Compound  Space group  Theory  Remark  Result  expt.
ordered Ge0.9Sn0.1  R3m  PET-MAD-S 1.6 (machine-learned potential)  -  Voigt–Reuss–Hill shear modulus 32.40 GPa; polycrystalline Young's modulus (Hill) 81.71 GPa; C11 102.6 GPa; C12 35.87 GPa; C13 30.27 GPa; C33 114.5 GPa  -
Mo  -  MACE-MPA-0 (machine-learned potential)  -  Voigt–Reuss–Hill shear modulus 109.4 GPa; polycrystalline Young's modulus (Hill) 293.5 GPa; C11 515.8 GPa; C12 202.8 GPa; C44 85.86 GPa; Poisson's ratio from the Hill-averaged bulk and shear moduli 0.341  shear modulus = 116 GPa (bcc), Young's modulus = 324 GPa (bcc), C11 = 441 GPa (cubic, single crystal, 298 K, adiabatic), C12 = 176 GPa (single crystal, 293 K, ultrasonic), C44 = 109 GPa (body-centered cubic, quoted earlier experiment), Poisson's ratio = 0.31 (polycrystal, arc-cast)
Hg2ZnS3  P3m1  PBE  doubtful: the k-mesh, or the interpolation on it, may be too coarse  Voigt–Reuss–Hill shear modulus 17.82 GPa; polycrystalline Young's modulus (Hill) 48.17 GPa; C11 78.21 GPa; C12 40.98 GPa; C13 37.78 GPa; C33 98.35 GPa  -
Cd2ZnS3  P3m1  MACE-MPA-0 (machine-learned potential)  -  Voigt–Reuss–Hill shear modulus 18.07 GPa; polycrystalline Young's modulus (Hill) 48.79 GPa; C11 82.94 GPa; C12 39.51 GPa; C13 35.77 GPa; C33 101.0 GPa  -